Calculated properties

At the DFT-r2SCAN level, Rh₂FeSn in I4/mmm, #139 shows a length of lattice vector a of 4.134 angstrom and a lattice parameter c of 6.990 angstrom. Experiment gives it a = 4.15, c = 6.912 Å (tetragonally distorted Heusler, 293 K).
At the DFT-PBEsol level, orthorhombic Ag₂SO₄ shows a length of lattice vector a of 5.464 angstrom, a cell length b of 11.350 angstrom and a lattice parameter c of 12.232 angstrom. In experiments on it, a = 5.796, b = 10.224, c = 12.667 Å (diffraction, on the paper's own axes).
According to r2SCAN+D4, Pb₂O₃ in P2₁/c, #14 has a length of lattice vector a of 7.573 angstrom, a cell length b of 5.658 angstrom, a lattice parameter c of 7.845 angstrom and a unit cell parameter beta of 113.10 deg.
At the optB86b-vdW level, WTe2 in Pmn21 shows a length of lattice vector a of 3.497 angstrom, a cell length b of 6.284 angstrom and a lattice parameter c of 14.216 angstrom. When it is measured, a = 6.282, c = 14.07 Å (Td orthorhombic, 300 K, powder XRD, on the paper's own axes).